Calculations on holes in Cs2Cd(SeO3)2 (#166) with HSE06 + SOC (remark: The holes are so heavy that they may hop rather than move in bands, which the calculation assumes) yield a Seebeck coefficient S at T = 900 K and doping concentration 1e+18 cm⁻³ of 875 uV/K, a Seebeck coefficient S at T = 900 K and doping concentration 1e+19 cm⁻³ of 676 uV/K, a Seebeck coefficient S at T = 900 K and doping concentration 1e+20 cm⁻³ of 478 uV/K and a Seebeck coefficient S at T = 900 K and doping concentration 1e+21 cm⁻³ of 277 uV/K.
Calculations on interstitial Nb (Nb_i) in BiNbO4 (#2) (optimal growth conditions for forming the defect) with r2SCAN with HSE06 band edges (remark: further charges may be stable) yield a formation energy at the VBM for charge state -1 of 9.46 eV.
Calculations on holes in Rb2PtCl6 (#225) with HSE06 + SOC yield a Seebeck coefficient S at T = 600 K and doping concentration 1e+18 cm⁻³ of 785 uV/K, a Seebeck coefficient S at T = 600 K and doping concentration 1e+19 cm⁻³ of 587 uV/K, a Seebeck coefficient S at T = 600 K and doping concentration 1e+20 cm⁻³ of 388 uV/K and a Seebeck coefficient S at T = 600 K and doping concentration 1e+21 cm⁻³ of 187 uV/K.
Calculations on MgAl2O4 (#156) with DFT-r2SCAN (remark: signs depend on the cell's orientation) yield a r33 (ionic) of 0.04 pm/V, a r22 (ionic) of -0.04 pm/V, a r51 (ionic) of -0.05 pm/V and a r13 (ionic) of 0.00 pm/V.
Calculations on normal spinel ZnFe2O4 with HSEsol yield a calculated energy band gap of 2.7 eV. Experimentally, it has an optical gap of 1.9 eV (spinel, indirect).
Calculations on a random alloy of NbFe0.25Rh0.75P (#62) with DFT-r2SCAN yield a mixing enthalpy ΔH_mix of 5.6 meV atom⁻¹, an interaction parameter Ω of 0.090 eV per shared site, a net spin magnetic moment per atom of 0.13 μB per atom and a (V − V_Vegard)/V_Vegard of 0.7 %.
Calculations on La3PtGe2 (Pnma) with DFT-r2SCAN yield an electric field gradient Vzz at Pt of 49.2 ×10²¹ V/m² and a ηQ(Pt) of 0.23.
Calculations on C15 MgCu2 with DFT-r2SCAN yield an elastic stiffness constant C33 of 147 GPa, an elastic stiffness constant C44 of 48.5 GPa and an elastic stiffness constant C66 of 48.5 GPa. Experiment gives MgCu2 (Fd-3m) a C44 of 42.3 GPa.
With HSE06 + SOC, we obtain for electrons in Ca3Ga5 (#63) a Seebeck coefficient S at T = 600 K and doping concentration 1e+21 cm⁻³ of 15 uV/K.
With r2SCAN+rVV10, we obtain for HgGeS3 (#2) an electric field gradient Vzz at Hg of -64.6 ×10²¹ V/m², a ηQ(Hg) of 0.18, a Hg quadrupolar coupling magnitude of 605 MHz and a position of the highest-frequency peak in the mercury NQR spectrum of 304 MHz.
Calculations on 4H hexagonal perovskite BaRhO3 with DFT-HSE06 yield a max abs(m) in Rh atomic spheres of 0.62 Bohr magnetons and a max abs(m) in O atomic spheres of 0.20 Bohr magnetons.
Calculations on CrMnRh2 (P4/mmm) with r2SCAN + SOC yield a Cr orbital moment for magnetization along the c axis of -0.002 Bohr magnetons, a Mn orbital moment for magnetization along the c axis of 0.018 Bohr magnetons, a Rh orbital moment for magnetization along the c axis of 0.006 Bohr magnetons, an orbital moment of Cr for a-axis magnetisation of 0.009 Bohr magnetons and an orbital moment of Mn for a-axis magnetisation of 0.021 Bohr magnetons.
Calculations on WFe2B4 (#71) with r2SCAN + SOC yield a magneto-crystalline anisotropy energy density K_MCA of 0.69 MJ/m³.
Calculations on alpha-GeTe (R3m) with r2SCAN0, Reuss's bound, as under hydrostatic pressure yield a B0 of 26 GPa. In the lab, GeTe (R3m) shows a bulk modulus of 35 GPa (synchrotron powder XRD in a diamond anvil cell).
Calculations on RaFeAsO (#129) with DFT-r2SCAN yield a site-projected magnetic moment of O of 0.31 Bohr magnetons.
With r2SCAN + SOC, we obtain for Ba5Hf4S13 (#139) (remark: The undoped crystal's own electrons and holes change the coefficient by 10 μV/K or more up to 10¹⁹ per cm³ at 900 K, and the second set's often at heavier doping and lower temperature too. Those values hang on the gap, and on giving electrons and holes the same relaxation time. r2SCAN usually makes a gap too narrow. HSE06 gives these bands a gap of 1.37 eV) a Seebeck coefficient along c at zero doping and T = 600 K of 747 uV/K and a Seebeck coefficient along c at zero doping and T = 900 K of 267 uV/K.
With DFT-r2SCAN, we obtain for SrAu2F8 (#97) a root mean square atomic displacement (Sr, ∥ c, 298 K) of 0.108 Å, a root mean square atomic displacement (Sr, ⊥ c, 298 K) of 0.121 Å, a root mean square atomic displacement (Au, ∥ c, 298 K) of 0.129 Å, a root mean square atomic displacement (Au, ⊥ c, 298 K) of 0.109 Å, a root mean square atomic displacement (F, ∥ c, 298 K) of 0.162 Å and a root mean square atomic displacement (F, ⊥ c, 298 K) of 0.151 Å.
With DFT-r2SCAN, we obtain for NiIrB (#43) an Ir quadrupolar coupling magnitude of 431 MHz and a position of the highest-frequency peak in the iridium NQR spectrum of 227 MHz.
With DFT-r2SCAN, we obtain for Ba3Mn2IrO9 (#166) a calculated band-gap energy (incl. SOC) of 0.35 eV.
Calculations on ZrCoZn2 (#63) with r2SCAN + SOC yield a magneto-crystalline anisotropy energy density K_MCA of 0.54 MJ/m³ and a magnetic anisotropy energy (MAE) of 0.21 meV per magnetic atom.
Calculations on Ti2MoIr (#123) with DFT-r2SCAN yield an electric field gradient Vzz at Ir of 24.4 ×10²¹ V/m², a ηQ(Ir) of 0.00, an Ir quadrupolar coupling magnitude of 482 MHz and a position of the highest-frequency peak in the iridium NQR spectrum of 241 MHz.
Calculations on MgPt6Ga8 (R-3) with DFT-r2SCAN yield an electric field gradient Vzz at Pt of -7.74 ×10²¹ V/m² and a ηQ(Pt) of 0.12.
Calculations on GdYF6 (#174) with r2SCAN + SOC yield a Gd orbital moment for magnetization along the c axis of 0.013 Bohr magnetons and an orbital moment of Gd for a-axis magnetisation of 0.013 Bohr magnetons.
Calculations on Ba on the Ca site (Ba_Ca) in walstromite (BaCa2Si3O9) (2i, frac. coords. 0.27 0.22 0.49, growth conditions minimizing the defect's E_form) with r2SCAN with HSE06 band edges yield a formation energy ΔEf with the Fermi level at the center of the bandgap of 0.36 eV.
With r2SCAN+rVV10, we obtain for C6H4Br5Mo2S4 (#148) a mean atomic volume of 19 Å³ per atom. Experiment gives C6H4Br5Mo2S4 (R-3) a volume of 19.10 Å³/atom (100 K, diffraction).
Calculations on Cs3Cu2I5 (#62) (r2SCAN+rVV10 optimized structure) with G₀W₀@r2SCAN yield a calculated minimum vertical gap between the valence and conduction bands of 4.61 eV. In the lab, it shows an optical gap of 4.1 eV (300 K, lowest peak of the photoluminescence excitation spectrum).
With DFT-r2SCAN, we obtain for Mg6AuBi2 (P-62m) a Bi quadrupolar coupling magnitude of 32.5 MHz and a position of the highest-frequency peak in the bismuth NQR spectrum of 5.42 MHz.
With r2SCAN+U, we obtain for CoAlF5 (#71) a calculated minimum vertical gap between the valence and conduction bands of 3.96 eV.
Calculations on the 197Au Mössbauer spectrum of Hf2AuAl (#123) with DFT-r2SCAN yield a quadrupolar splitting for Au of -1.87 mm/s, an electric field gradient Vzz at Au of -17.7 ×10²¹ V/m² and a ηQ(Au) of 0.00.
With r2SCAN+U, we obtain for BaMo2O2(P2O7)2 (P21/c) (at 300 K) a 90% thermal conductivity accumulation frequency at 100 nm grain size of 289 cm⁻¹.
Calculations on an Yb contact on α-Ga2O3 (0001) with DFT-r2SCAN yield an interface energy of -6.57 J m-2.
Calculations on La2Pt4Al3 (#64) with DFT-r2SCAN yield a ηQ(La) of 0.43.